Simulation summary

monoclinic Pt₃PdGeSi₃ (space group Pm) | DFT-PBEsol | volume 15.1 Å^3/atom
hexagonal Hf₃Pt (space group P6₃/mmc) | DFT (r2SCAN) | volume 19.6 Å^3/atom
tetragonal BaCaV₂O₆ (space group P4/mmm) | SevenNet-0 (machine-learned potential) | volume 12.1 Å^3/atom
PbCdSe2 (space group P-6m2) | r2SCAN+rVV10 | volume 34.6 Å^3/atom
MgZnTe2 (space group P3m1) | DFT-PBE | volume 32.0 Å^3/atom
orthorhombic Ti₂NbVS₈ (space group Pmmm) | DFT-PBE | volume 19.5 Å^3/atom
monoclinic SnGe₃Te₄ (space group Cm) | DFT-PBEsol | volume 27.2 Å^3/atom
triclinic Ga₈SnGeO₁₆ (space group P1̄), biaxially strained by -2% in the (010) plane | MACE-MPA-0+D3(BJ) (machine-learned potential) | volume 11.3 Å^3/atom
Ga2PSb (space group R-3m) | DFT-PBEsol | volume 19.7 Å^3/atom
cubic K₄Br₃Cl (space group Pm3̄m) | DFT-PBE | volume 36.4 Å^3/atom
cubic CaNbO₃ | DFT (r2SCAN) | volume 12.8 Å^3/atom
rhombohedral In₄NP₂As (space group R3m) | PET-OMat-S (machine-learned potential) | volume 24.5 Å^3/atom
VPt7Si5Ge3 (space group Pm) | DFT-PBE | volume 15.9 Å^3/atom
hcp tin, at a pressure of 1.5 GPa | BLYP | volume 30.5 Å^3/atom; vs lab value: Sn (I41/amd) at ambient pressure: volume 27.05 Å³/atom (diffraction)
rhombohedral SnGeSb₄Te₈ (space group R3̄m), at a pressure of 3 GPa | DFT (LDA) | volume 28.8 Å^3/atom
cubic Na₂NiF₆ (space group Fm3̄m) | DFT-PBE | volume 12.6 Å^3/atom
rhombohedral Ga₄AlNAs₄ (space group R3m) | DFT-PBE | volume 21.6 Å^3/atom
trigonal Mg₃O₂S (space group P3̄m1) | revTPSS | volume 12.0 Å^3/atom
tetragonal YSiGeNbO₈ (space group I4̄m2) | DFT-PBEsol | volume 11.4 Å^3/atom
Ga3AlO6 (space group Cm), -0.8% biaxial strain in the (100) plane | GFN1-xTB (tight binding) | volume 11.0 Å^3/atom
tetragonal HfSnO₄ (space group I4₁md), at a pressure of 15 GPa | BLYP | volume 12.2 Å^3/atom
Ta3Fe3S8 (space group R-3m) | DFT-PBE | volume 17.8 Å^3/atom
cubic CoPd (space group Pm3̄m) | AM05 | volume 12.8 Å^3/atom
monoclinic ZrSi₂O₆ (space group C2), under uniaxial strain of -2% in the [100] direction | PET-OMAD-S (machine-learned potential) | volume 15.5 Å^3/atom
monoclinic W₂V₂S₇Se (space group Pm) | PBE+D3(BJ) | volume 17.2 Å^3/atom
cubic PZT 50/50 (space group Fm3̄m) | DFT-PBEsol | volume 13.1 Å^3/atom
cubic SnSi₇ (space group P4̄3m) | DFT (r2SCAN) | volume 21.8 Å^3/atom
orthorhombic lead zirconium oxide (space group Pbam) | SevenNet-0 (machine-learned potential) | volume 14.9 Å^3/atom; vs lab value: volume 14.25 Å³/atom (300 K, diffraction)
rocksalt niobium(IV) carbide | SCAN | volume 11.2 Å^3/atom; vs lab value: volume 11.16 Å³/atom (diffraction)
trigonal TiW₅N₆ (space group P3̄1m) | DFT (r2SCAN) | volume 10.0 Å^3/atom
TaMo (space group Cmmm) | DFT-PBE | volume 16.9 Å^3/atom
orthorhombic Ta₁₀Ge₃Si₃ (space group Fmm2) | PET-OMat-S (machine-learned potential) | volume 16.4 Å^3/atom